First-principles data

crystal  symmetry  functional  result  measured
Ti₃Mn₃GeSi₂  P-62m, No. 189  r²SCAN  permittivity at 633 nm (ε1) -2.2; permittivity at 633 nm (ε2) 26  -
ordered In₀.₅Ga₂.₅Sn₂  P4/mmm, No. 123  r²SCAN  volume 22.7 Å³/atom  -
cobalt hydrogencyanamide  Pnnm, No. 58  r²SCAN shifted to the HSE06 gap  refractive index at long wavelengths 1.83; electronic permittivity 3.36; refractive index at 589 nm 1.87; birefringence at long wavelengths 0.391; birefringence at 589 nm 0.407; Abbe number 32  -
BaMn2Al9  P6/mmm  r²SCAN  mean Bader charge (Ba) 1.18 e; mean Bader charge (Mn) -4.34 e; mean Bader charge (Al) 0.83 e  -
TaNb₅C₆  C2/m, No. 12  r²SCAN  electrons per atom (filled shells, Ta 5d) 3.6; electrons per atom (filled shells, Nb 4d) 3.9; electrons per atom (filled shells, C 2p) 3.3; band centre from the Fermi level (filled shells, C 2p) -4.61 eV  -
Bi2O2Se  I4/mmm  r²SCAN shifted to the HSE06 gap+SOC  refractive index at long wavelengths 3.41; electronic permittivity 11.6; refractive index at 589 nm 4.29; birefringence at long wavelengths 0.419; birefringence at 589 nm 0.775; onset of direct absorption at 1 per μm 1.65 eV  electronic permittivity = 13.3 (single crystal, in the basal plane, infrared reflectivity fit)
CaLa₂VO₆  P2₁/c, No. 14  r²SCAN+U  energy above hull 25 meV/atom; density 5.76 g/cm³  -
Ac2Ge2O7  P1  r²SCAN  electrons per atom (filled shells, Ac 6d) 1.0; band centre from the valence band top (filled shells, Ac 6d) -2.29 eV; electrons per atom (filled shells, Ac 5f) 0.4; band centre from the valence band top (filled shells, Ac 5f) -1.79 eV; electrons per atom (filled shells, Ge 4s) 0.6; band centre from the valence band top (filled shells, Ge 4s) -6.45 eV  -
CaAg₅Ga₇  Imm2, No. 44  r²SCAN  mean Bader basin volume (Ca) 14.8 Å³; mean Bader basin volume (Ag) 19.0 Å³; mean Bader basin volume (Ga) 18.1 Å³  -
CaNi₆Sn₆  Immm, No. 71  r²SCAN  plasma frequency 3.14 eV; rms Fermi velocity 3.17 ×10⁵ m/s; resistivity times mean free path 17.2 ×10⁻¹⁶ Ω m²; lowest plasma frequency 2.50 eV; highest plasma frequency 3.91 eV; resistivity times mean free path along best axis 11.9 ×10⁻¹⁶ Ω m²  -
BaPtIrO6  P312  r²SCAN  formation energy -1.30 eV/atom  -
Bi₂ZnRhO₆  R3, No. 146  r²SCAN  plasma frequency 1.18 eV; rms Fermi velocity 1.83 ×10⁵ m/s; resistivity times mean free path 67.0 ×10⁻¹⁶ Ω m²; lowest plasma frequency 0.82 eV; highest plasma frequency 1.33 eV; resistivity times mean free path along best axis 53.8 ×10⁻¹⁶ Ω m²  -
Sc3PdSn3  C2/m  r²SCAN  mean Bader basin volume (Sc) 13.0 Å³; mean Bader basin volume (Pd) 23.8 Å³; mean Bader basin volume (Sn) 31.0 Å³  -
MgMn₅O₇F  R3m, No. 160  r²SCAN+U shifted to the HSE06 gap  refractive index at 589 nm (across c) 2.26; refractive index at 589 nm (along c) 2.14  -
BiMg₂GaO₆  R3, No. 146  r²SCAN  shear modulus 85.8 GPa; Young's modulus 219 GPa; Poisson ratio 0.28; density 6.43 g/cm³; hydrostatic bulk modulus 163 GPa; universal anisotropy index 0.16  -
Sc₂MgNbC  P4/mmm, No. 123  r²SCAN  wavelength (dip in reflectance) 440 nm; reflectance (dip in reflectance) 40 %  -
Co₃Be₂Ge  P-3m1, No. 164  r²SCAN  interband ε2 (3 eV) 12; interband ε2 (5 eV) 5.0  -
Ca₂PdPtSn₄  Amm2, No. 38  r²SCAN  states at the Fermi level 0.31 per eV per atom  -
Gd4ReBr4  P4/ncc  HSE  computed least direct gap 0.53 eV  -
YZr₂NiCu₂Al₃  Amm2, No. 38  r²SCAN  interband ε2 (0.5 eV) 62; interband ε2 (0.75 eV) 44; interband ε2 (1 eV) 32; interband ε2 (1.25 eV) 27; interband ε2 (1.5 eV) 25; interband ε2 (2 eV) 20  -
Y₅Ni₂Bi  I4/mcm, No. 140  r²SCAN  electrons per atom (filled shells, Y 4d) 2.1; band centre from the Fermi level (filled shells, Y 4d) -1.67 eV; electrons per atom (filled shells, Ni 3d) 8.8; band centre from the Fermi level (filled shells, Ni 3d) -1.89 eV; electrons per atom (filled shells, Bi 6s) 1.6; band centre from the Fermi level (filled shells, Bi 6s) -11.43 eV  -
SrCu6Zn6  Immm  r²SCAN  volume 14.5 Å³/atom  -
CaAuInAl  Cmc21  r²SCAN  nearest neighbours (Au–Al) 2.70 Å; nearest neighbours (Au–In) 2.79 Å; nearest neighbours (Ca–Au) 3.04 Å  -
V₁₂AlAs₃  Pmmm, No. 47  r²SCAN  electrons per atom (filled shells, As 4p) 3.8; band centre from the Fermi level (filled shells, As 4p) -4.79 eV  -
Sc2ZrIr3  P4/mmm  r²SCAN  field gradient Vzz (Sc) -1.02 ×10²¹ V/m²; field gradient's asymmetry (Sc) 0.00; quadrupole coupling size (Sc) 5.44 MHz; highest NQR line (Sc) 1.17 MHz; field gradient Vzz (Zr) -1.98 ×10²¹ V/m²; field gradient's asymmetry (Zr) 0.00  -
MgRh₃Ga₂  P4/mmm, No. 123  r²SCAN  mean interband ε2 from 800 to 2500 nm 21  -
UHfSe₄  C2/m, No. 12  r²SCAN+rVV10  magnetic moment 0.33 μB/atom  -
ScNiPdAl  F-43m, No. 216  r²SCAN  shear modulus 50.9 GPa; Young's modulus 137 GPa; Poisson ratio 0.34; density 6.64 g/cm³; hydrostatic bulk modulus 143 GPa; universal anisotropy index 0.36  -
ZnNiTe3O8  C2  r²SCAN+U  magnetic moment 0.00 μB/atom  -
RbCmS₄  P4/nbm, No. 125  r²SCAN+rVV10  band centre from the valence band top (filled shells, S 3p) -3.31 eV  -
MgZr₆Zn₅  Immm, No. 71  r²SCAN  colour CIELAB (L*) 80; colour CIELAB (a*) 0.00; colour CIELAB (b*) 1; colour CIELAB (C*) 1  -
LaIr3Ga2  P6/mmm  r²SCAN  resistivity times mean free path along worst axis 21.0 ×10⁻¹⁶ Ω m²  -